DFT results

* CuMg2Se6 (P21/c): r2SCAN+rVV10, from the optical spectrum plasma energy of the free electrons 2.07 eV
* Y4TaN5 (I4/m): r2SCAN, from the optical spectrum plasma energy of the free electrons 4.59 eV
* cubic Sr<sub>4</sub>Ta<sub>3</sub>VO<sub>12</sub> (No. 229): r2SCAN, from the optical spectrum plasma energy of the free electrons 2.37 eV
* rhombohedral SrCo<sub>12</sub>B<sub>6</sub> (No. 166): r2SCAN, from the optical spectrum plasma energy of the free electrons 2.62 eV
* Sc6HfZr6TaN16 (R-3m): r2SCAN, from the optical spectrum plasma energy of the free electrons 4.00 eV
* tetragonal ZnSc<sub>8</sub>Hf<sub>4</sub>Zr<sub>2</sub>N<sub>15</sub> (No. 87): r2SCAN, from the optical spectrum plasma energy of the free electrons 4.08 eV
* triclinic Rb<sub>2</sub>GeH<sub>2</sub> (No. 2), wavelength: 555, thickness: 200: r2SCAN, from the optical spectrum plasma energy of the free electrons 1.85 eV
* cubic YZrN<sub>2</sub> (No. 227): r2SCAN, from the optical spectrum plasma energy of the free electrons 5.52 eV
* cubic Sr<sub>3</sub>LaO<sub>4</sub> (No. 221): r2SCAN, from the optical spectrum plasma energy of the free electrons 3.71 eV
* cubic Lu<sub>3</sub>HfTe<sub>4</sub> (No. 221): r2SCAN+rVV10, from the optical spectrum plasma energy of the free electrons 3.90 eV
* orthorhombic Rb<sub>20</sub>Ge<sub>5</sub>O<sub>4</sub> (No. 23), wavelength: 633, thickness: 10: PBEsol, from the optical spectrum plasma energy of the free electrons 1.44 eV
* trigonal Hf<sub>7</sub>Ge<sub>2</sub>N<sub>10</sub> (No. 164): r2SCAN, from the optical spectrum plasma energy of the free electrons 5.34 eV
* 2H-TaS2 (P63/mmc): r2SCAN, from the optical spectrum plasma energy of the free electrons 3.00 eV [measured: plasma energy = 2.98 eV (roughly, in the basal plane, from the integrated optical conductivity, on a single crystal)]
* D011 nickel trialuminide: r2SCAN, from the optical spectrum plasma energy of the free electrons 4.94 eV
* hexagonal Na<sub>4</sub>Li<sub>8</sub>Sn<sub>3</sub>Sb (No. 186): r2SCAN, from the optical spectrum plasma energy of the free electrons 2.30 eV
* spinel LiTi<sub>2</sub>O<sub>4</sub> (No. 227): r2SCAN, from the optical spectrum plasma energy of the free electrons 2.18 eV
* trigonal Sc<sub>2</sub>SnSe<sub>6</sub> (No. 162): r2SCAN+rVV10, from the optical spectrum plasma energy of the free electrons 2.31 eV
* rhombohedral La<sub>3</sub>Mg<sub>2</sub>P<sub>2</sub>S<sub>2</sub> (No. 166): r2SCAN+rVV10, from the optical spectrum plasma energy of the free electrons 3.52 eV
* tetragonal RuPt<sub>2</sub> (No. 129): r2SCAN+rVV10, from the optical spectrum plasma energy of the free electrons 7.27 eV
* tetragonal Mg<sub>5</sub>PdSi (No. 123): r2SCAN, from the optical spectrum plasma energy of the free electrons 4.42 eV
* cubic Ni<sub>3</sub>ZnN (No. 221): r2SCAN, from the optical spectrum plasma energy of the free electrons 3.73 eV
* CaY3Sc4Te8 (R-3m): r2SCAN, from the optical spectrum plasma energy of the free electrons 4.05 eV
* rhombohedral MgSn<sub>6</sub>O<sub>12</sub> (No. 148): r2SCAN, from the optical spectrum plasma energy of the free electrons 2.70 eV
* orthorhombic MgAgGa (No. 62): r2SCAN, from the optical spectrum plasma energy of the free electrons 5.44 eV